Crystal	Symmetry	Case	Method	Remark	Result	experiment
Ca2MgO3	Immm	-	HSE06	-	bulk elastic modulus 125 GPa	-
monoclinic Ga2Se3	-	applied [100]–[010] shear of +1.8%	r2SCAN	-	hole effective mass (harmonic mean over directions) 0.405 m_e; strain-induced change in total energy 0.655 meV atom⁻¹; shear stress component 0.459 GPa	-
RbNbP2O8	C2/m	-	r2SCAN	-	formation enthalpy -2.66 eV per atom	-
Hg2SiTe4	Aem2	-	PET-MAD-S 1.6 (machine-learned potential)	-	transverse sound velocity vt of the polycrystalline aggregate 1.387 km/s; Debye temperature from elastic wave velocities 143.7 K	-
Ta2TiGe3C6	P3m1	-	r2SCAN	-	bulk elastic modulus 186 GPa	-
C2H6Se6	P21/c	under uniaxial strain of -1% in the [010] direction	r2SCAN+D3(BJ)	-	hole effective mass (harmonic mean over directions) 1.857 m_e; strain-induced change in total energy 0.023 meV atom⁻¹; uniaxial stress σ (positive in tension) -0.101 GPa	-
intermetallic TaW5Re	Fmm2	-	MACE-MPA-0 (machine-learned potential)	-	cell volume per atom 16.2 A^3/atom	-
N	P63/mmc	-	GW (G0W0 from HSE06)	-	computed minimum direct band gap 14.08 eV	N2 (Pa-3): optical gap 8.5 eV (film, 6 K, VUV absorption)
SiCl2F3I	Cmce	at 0.5 GPa	r2SCAN+D3(BJ)	without LO-TO splitting	highest optical phonon frequency at Γ 1024 cm^-1	-
Tl2YBiS4 (thallium yttrium bismuth sulfide)	P2/m	-	HSE06	-	computed band gap 1.41 eV	-
Tl2PbBr4	C2/m	-2.4% uniaxial strain along [100]	GLLB-SC	-	average electron effective mass 0.36 m_e	-
CsScS2	P63/mmc	at 1 GPa	r2SCAN+SOC	-	average electron effective mass 0.56 m_e	-
TlSnSbBr6	P312	-2.4% biaxial strain in the (0001) plane	PET-OMAD-S (machine-learned potential)	-	cell volume per atom 36.5 A^3/atom	-
Pb2CdSnSe4	R-3m	-	SevenNet-l3i5 (machine-learned potential)	-	cell volume per atom 27.8 A^3/atom	-
TmZnSn	P63/mmc	-	PBEsol	-	lattice parameter a 4.617 Å; c-axis length 7.090 Å; crystallographic density Dx 8.958 g cm⁻³; average nearest-neighbor distance 2.844 Å	-
Sc2Cu2Ga	P4/mbm	+2.4% uniaxial strain along [110]	PBEsol	-	uniaxial stress σ (positive in tension) 2.072 GPa	-